We ran r2SCAN on Sr2ZnP2 (Pmmn) and found that its average effective mass of the heavier carrier is 0.39 m_e.
When F4 N2 Sr1 Th2 (I4/mmm, #139) is calculated with r2SCAN (remark: without LO-TO splitting), the top zone-centre optical mode is 617 1/cm.
We ran r²SCAN, of the electrons alone on hexagonal delafossite CuScO₂ and found that its RI is 2.346 and its birefringence magnitude is 0.189.
When Li3 O3 V1 (R3m, #160) is calculated with r2SCAN, the maximum local magnetic moment is 1.45 μB and the saturation magnetization is 0.00 T.
When Nb3 Sn5 Sr1 (P6/mmm, #191) is calculated with r2SCAN, the theoretical density is 7.11 g/cm^3, the energy above the convex hull of competing phases is 86 meV per atom, the cohesive energy Ec is 4.38 eV atom⁻¹ and the N(EF) is 0.55 per eV per atom.
When Au1 O8 Rb1 Se2 (C2/m, #12) is calculated with r²SCAN+rVV10, the highest value of the Brillouin figure n⁷p²/(ρv) is 363.5 10⁻⁹ m² s/kg, the pressure coefficient of the mean refractive index is 22.77 10⁻³ per GPa, the max. stress optical coefficient (SOC) is 18.44 per TPa and the maximum acousto-optic figure of merit M2 for longitudinal waves is 29.7 10⁻¹⁵ s³/kg.
We ran Boltzmann equation in r²SCAN+D4, with Cl's mass set to 79.9 on Cl1 Lu1 S1 (Pbcn, #60) (temperature: 300, mass of: Cl, mass: 79.9) and found that its κl,avg (300 K, BTE, r2SCAN, mass of one element modified) is 3.86 W/mK, its largest eigenvalue of κ_lat (r2SCAN, phonon BTE, T = 300 K, one element's mass altered) is 5.72 W/mK, its κ_lat along the lowest-conductivity axis (T = 300 K, BTE, r²SCAN, mass of one atomic species changed) is 0.26 W/mK, its lattice thermal conductivity anisotropy κ_max/κ_min at 300 K with one element's mass changed (BTE, r2SCAN) is 21.72, its direction-averaged κL at 300 K without isotope scattering (r2SCAN phonon BTE, modified atomic mass for one element) is 3.95 W/mK and its mean fractional linewidth ⟨Γ/ω⟩ at T = 300 K from the phonon BTE (r2SCAN, one element assigned a different mass) is 2.0 %.
We ran r2SCAN on Ag2 Sn2 Sr1 Te4 (R-3m, #166) and found that its volume is 31 Å3/atom.
We ran HSE06 on Pb2(CO3)F2 (C2) and found that its calculated bandgap energy is 4.2 eV.
When Ce1 Ge1 Li1 (P-62m, #189) is calculated with r2SCAN (remark: the magnetic order is undecided), the magnetization M is 0.0 μB/atom.
When Ga2 Pb1 Rh3 (P6/mmm, #191) is calculated with r²SCAN+rVV10, the magnetization M is 0.0 μB/atom.
We ran Boltzmann equation in r²SCAN+rVV10 on IrTeI (P21/m) (temperature: 300) and found that its κl,avg (300 K, phonon BTE, r2SCAN) is 9.87 W/mK, its lattice thermal conductivity along the least conductive direction at 300 K (BTE, r2SCAN) is 0.86 W/mK, its κL,max/κL,min at 300 K (r2SCAN, BTE) is 19.59, its r2SCAN Boltzmann-equation mean phonon linewidth relative to frequency at 300 K is 0.6 % and its r2SCAN BTE coherent share of κ_lat at 300 K is 0.0 %.
We ran PET-MAD, harmonic (on a structure that the potential relaxed and DFT didn't) on CsSiBr3 (R3m) and found that its lowest zone-center optical phonon frequency (MLIP, imaginary shown as negative) is 33 1/cm, its ML-potential frequency of the top Gamma-point phonon excluding the LO shift is 291 1/cm, its phonon ω_min over cell-doubling q (ML potential, < 0 if imaginary) is 13 1/cm, its MLIP minimum phonon frequency ω_min (negative if imaginary, otherwise 0) is 0 1/cm, its phonon ω_max (MLIP) is 322 1/cm and its mean phonon frequency ⟨ω⟩ (MLIP) is 104 1/cm.
We ran r2SCAN on P3 Rh1 Si1 (P2₁, #4) and found that its magnetization M is 0.0 μB/atom.
When CaC2-type BaO₂ is calculated with HSE06, the volume is 17 Å3/atom. Experimentally, it has a volume of 16.52 Å³/atom (diffraction).
When Cr2 S3 (C2/m, #12) is calculated with r²SCAN+rVV10, the volume is 17 Å3/atom.
We ran r2SCAN on Bi2MgO3(TeO3) (R3) and found that its formation energy from the elements is -1.5 eV atom⁻¹.
When Ba4Cd2SbAs3 (Cm) is calculated with r²SCAN+rVV10, the electron DOS mass is 0.19 m_e, the lightest principal electron mass is 0.18 m_e, the maximum directional electron effective mass is 0.25 m_e, the energy of the next band above the CBM at the same k-point, relative to the CBM is 0.73 eV, the density of states effective mass of holes mdh is 0.48 m_e and the mh* along the lightest direction is 0.20 m_e.
We ran r²SCAN+rVV10 on Al1 Cl1 Se1 (Pnma, #62) and found that its frequency of the highest optical mode at q = 0 neglecting LO–TO splitting is 553 1/cm, its frequency of the most intense Raman mode in the 120–400 cm⁻¹ range is 188 1/cm, its absolute Raman efficiency of the dominant line in the 120–400 cm⁻¹ window is 518.3 10⁻⁹ per cm and steradian, its total Raman scattering efficiency in the 120–400 cm⁻¹ range (excluding LO modes) is 618.6 10⁻⁹ per cm and steradian and its integrated intensity of the strongest Raman peak between 120 and 400 cm⁻¹ relative to the whole spectrum is 58 %.
We ran HSE06 on defect chalcopyrite CdGa2S4 (I-4) and found that its calculated Eg (direct) is 3.26 eV, its theoretical density is 3.90 g/cm^3 and its energy above the convex hull of competing phases is -31 meV per atom. In experiments on it, the smallest direct gap is 3.25 eV (thiogallate, 300 K, forbidden transition, optical) and the density is 4.03 g/cm³ (defect chalcopyrite).
We ran r2SCAN on K3 Rb1 Te4 (P-6m2, #187) and found that its calculated EP at the smallest direct gap is 0.00 eV.
We ran r2SCAN on LaPt2B (P6222) and found that its line resistivity at 8 nm linewidth and 300 K (square cross-section, r2SCAN) is 57.4 micro-ohm cm.
When Ag1 Au1 Br2 (C2, #5) is calculated with r2SCAN, the magnetization M is 0.0 μB/atom.
When Ca2 Ga1 Sn1 (Amm2, #38) is calculated with r2SCAN, the volume is 28 Å3/atom.